We ran HSE06+D3 on cubic perovskite rubidium calcium trifluoride and found that its a is 4.426 Å. In the lab, RbCaF3 (Pm-3m) shows a = 4.452 Å.
We ran r2SCAN-L on ytterbium hexaboride (Pm3̄m) and found that its a is 4.110 Å. Measurements on it find a = 4.148 Å (CaB6 type, 300 K).